Computed values

DFT-HSE06 predicts that Ge2 Ti2 V1 Zr1 in P4̄m2, #115 (-0.5% equibiaxial strain in (001)) has a volume per atom of 16.6 Å³/atom.
DFT-PBEsol gives KRuF6 in P312 an E_form of -2.13 eV/atom.
DFT-HSE06 gives Ga2 N5 P1 Si2 Sr2 in P1, #1 a theoretical Eg^dir of 3.527 eV.
DFT-HSE06 gives CaOsO4 in I41/a a lowest zone-center optical phonon frequency (negative if imaginary) of -51.09 cm^-1.
DFT-r2SCAN gives ordered Sn₀.₁₂₅Si₀.₈₇₅C in F4̄3m, #216 a volume per atom of 11.0 Å³/atom.
DFT-PBEsol predicts that Ag1 Al1 Se2 in Pmn2₁, #31 has a volume per atom of 24.2 Å³/atom. In the lab, Ag1 Al1 Se2 (I-42d) shows a volume of 23.83 Å³/atom (diffraction).
DFT-PBEsol predicts that Ge2 N2 O1 in Cmc2₁, #36 (uniaxial [010] strain of +2%, laterally clamped) has a strain energy of 2.620 meV atom⁻¹ and an axial stress under uniaxial loading (tensile positive) of 3.183 GPa.
DFT-r2SCAN gives β-TeO₃ (pressure: 4 GPa) a theoretical band gap of 2.13 eV. Experimentally, TeO3 (VF3-type rhombohedral (phase I, beta-TeO3), R-3c) at ambient pressure has a band gap of 3.25 eV (powder).
EAM (force field) gives Co1 Mg1 Zr1 in Cmcm, #63 (pressure: 9 GPa) (remark: doubtful: it relaxed to a cell whose proportions differ from the given one's by over 8%) a lowest zone-center optical phonon frequency (negative if imaginary) of 105.3 cm^-1.
DFT-r2SCAN predicts that In3GaAlAs5 in Cm (on the lattice of In3GaAlP5) has an average nearest-neighbor distance of 2.427 angstrom and an average distance from the As site to its 4 nearest neighbors of 2.482 angstrom.
DFT-r2SCAN predicts that Ga3 N1 P2 in Pmm2, #25 has a volume per atom of 16.9 Å³/atom.
BLYP gives ordered Sn₀.₇₅Si₀.₂₅O₂ in Cmmm, #65 a theoretical Eg^dir of 0.723 eV.
DFT-r2SCAN gives As1 P1 Si1 Sr1 in I2₁2₁2₁, #24 an εs of 16.6.
DFT-HSE06 gives BaCO3 in R3m (+1% biaxial strain in the (0001) plane) a cell parameter a of 5.389 angstrom, a unit-cell edge length c of 9.152 angstrom, a mass density of 4.271 g/cm3, an average nearest-neighbor distance of 1.577 angstrom, a shortest Ba–X distance (X in the first shell) of 2.736 angstrom and a longest Ba–X distance (X = first-shell neighbor) of 2.891 angstrom. As measured, unstrained BaCO3 (witherite, Pnma) has a density of 4.3 g/cm³.
DFT-r2SCAN predicts that Au1 Cu5 in C2/m, #12 has a DOS near EF (about ±0.2 eV) of 0.282 states/eV per atom.
DFT-r2SCAN predicts that Fr1 I4 Rb3 in Cmmm, #65 has an E_form of -1.84 eV/atom.
DFT-r2SCAN gives GdNi2B2C in I4/mmm a net magnetization of 1.21 μB/atom. In experiments on it, the saturation moment per atom is 1.2 μB (single crystal, in a saturating field, 1.5 K, extraction magnetometry).
DFT-r2SCAN predicts that Hg5 S1 Se1 Te3 in R3m, #160 (uniaxial [0001] strain of +2%, laterally clamped) has a strain energy of 2.914 meV atom⁻¹ and an axial stress under uniaxial loading (tensile positive) of 1.431 GPa.
RPA@r2SCAN predicts that Pd1 Si2 V2 in Immm, #71 has an E_form of -0.41 eV/atom.
DFT (LDA) predicts that Ga1 Hf1 Ir2 in I4/mmm, #139 (-0.8% equibiaxial strain in (001)) has a volume per atom of 14.9 Å³/atom.
PET-OMat-S (machine-learned potential) gives Ga1 P3 Sb2 in R3, #146 (same cell size and shape as In₂GaP₃) a lowest zone-center optical phonon frequency (negative if imaginary) of -48.94 cm^-1.
DFT-PBEsol predicts that Li2 Ni1 O2 in R3̄m, #166 has a lowest zone-center optical phonon frequency (negative if imaginary) of 213.5 cm^-1.
DFT-HSE06 gives Pd1 Sn2 in Fm3̄m, #225 (-3% uniaxial strain parallel to [001]) a volume per atom of 22.5 Å³/atom. Experiment gives unstrained Pd1 Sn2 (I41/acd) a volume of 21.37 Å³/atom (diffraction).
DFT-HSE06 predicts that Ca2PtAuN in P4/mmm has a volume per atom of 19.4 Å³/atom.
DFT-r2SCAN gives Ge1 Ta1 V1 in Imma, #74 (remark: without LO-TO splitting) a highest Γ-point phonon frequency of 425 cm^-1.
MACE-MPA-0 (machine-learned potential) predicts that Fe4 Hf1 Pd1 in F4̄3m, #216 (remark: without LO-TO splitting) has a highest Γ-point phonon frequency of 247 cm^-1.
DFT-HSE06 gives ScV2N in Cmmm a theoretical band gap of 0.00 eV.
PET-MAD-S 1.6 (machine-learned potential) predicts that F1 S1 Y1 in Pnma, #62 (-3% equibiaxial strain in (001)) has a volume per atom of 19.5 Å³/atom. In experiments on unstrained F1 S1 Y1 (P63/mmc), the volume is 19.88 Å³/atom (diffraction).
DFT-r2SCAN predicts that C1 Hf2 S1 in R3m, #160 (remark: doubtful) has a 300 K lattice-scattering resistivity in the basal plane of 29.81 micro-ohm cm, a phonon contribution to the c-axis resistivity at 300 K of 62.45 micro-ohm cm, a λep of 0.104 and an electronic mean free path at T = 300 K of 26.21 nm.
DFT-r2SCAN predicts that Cd2SnSiP4 in I-4 (-1.2% biaxial strain in the (110) plane) has a strain energy of 2.886 meV atom⁻¹ and an avg. in-plane stress (+ = tension) of -1.664 GPa.
DFT-PBEsol predicts that Cd3 S1 Te2 in P3̄m1, #164 has a DOS near EF (about ±0.2 eV) of 0.320 states/eV per atom.
M06-SX gives Ta2CO in P4/mmm a DOS near EF (about ±0.4 eV) of 0.306 states/eV per atom.